Crystal & Space group & System & Functional & Remark & Result & lab value \\
\hline
TiMoCS & P6̄m2 & - & MACE-MPA-0 (machine-learned potential) & - & formation energy -0.79 eV per atom & - \\
BaCaZrTiO₆ & F4̄3m & fixed BaSrZrTiO₆ cell & PBEsol & - & calculated band gap 2.34 eV & - \\
Mg₁₀TlIn & C2 & (001)-plane biaxial strain: -3.6% & PBEsol & - & volume 21.9 Å³ per atom & - \\
GaAl₇As₈ & C2/m & -1.5% strain applied along the [100] axis & PBEsol & - & longest distance from Al to its first shell of neighbours 2.950 Å; mean transverse strain 0.403 % & - \\
InGaN2 & P-4m2 & +3.6% shear strain between [110] and [001] & GW (G₀W₀@PBE) & - & calculated smallest direct gap 0.854 eV & In0.5Ga0.5N (alloy, wurtzite, P63mc): band gap 1.75 eV (film, 295 K, optical absorption) \\
Hf4S5SeTe2 & P3m1 & at 2 GPa & PBE+D3(BJ) & - & density of states within about 0.4 eV of the Fermi level 0.437 states/eV per atom & - \\
Ge₂InSbTe₅ & R3m & fixed Ge₂BiSbTe₅ cell & r2SCAN+rVV10 & - & mean distance to the nearest neighbour 2.910 Å; mean distance from the In site to its 6 nearest neighbours 3.000 Å & - \\
AlGa₃O₆ & Cm & - & PBE & - & mean distance from the Al site to its 4 nearest neighbours 1.803 Å & - \\
WSiC2 & P63mc & - & PBE & - & formation energy 0.27 eV per atom & - \\
PbGeSi & Imma & - & RPBE & - & density of states within about 0.2 eV of the Fermi level 0.333 states/eV per atom & - \\
MoReS₃Se & - & 2D form, biaxial in-plane strain ε = +0.5% & PBE & - & density of states within about 0.2 eV of the Fermi level 0.577 states/eV per atom; energy relative to the unstrained cell 0.398 meV/atom; mean in-plane stress, positive in tension 0.432 N/m & - \\
TiNb₇ & P2/m & - & LAK & - & calculated band gap 0.00 eV & Nb0.875Ti0.125 (alloy, Im-3m): band gap 0 eV (a metal, no gap) \\
MgAlCH & P4/mmm & +1.5% axial strain along [110] at fixed cross-section & SevenNet-0 (machine-learned potential) & doubtful: it relaxed to a cell whose proportions differ from the given one's by over 8% & energy relative to the unstrained cell 2.268 meV/atom; uniaxial stress, positive in tension 4.906 GPa & - \\
Sr₂LaNbO₆ & Pmm2 & (001)-plane biaxial strain: +1.5% & PBEsol & - & longest distance from O to its first shell of neighbours 2.369 Å; strain normal to the (001) plane -2.089 % & - \\
lithium fluoride & - & P = 20 GPa & GW (G₀W₀@PBE) & - & calculated smallest direct gap 15.93 eV & LiF (Fm-3m) at ambient pressure: band gap 13.7 eV (single crystal, optical absorption) \\
TiS2 & - & sheet, on the lattice of SnS2 & PBE & - & ionization energy 6.43 eV & - \\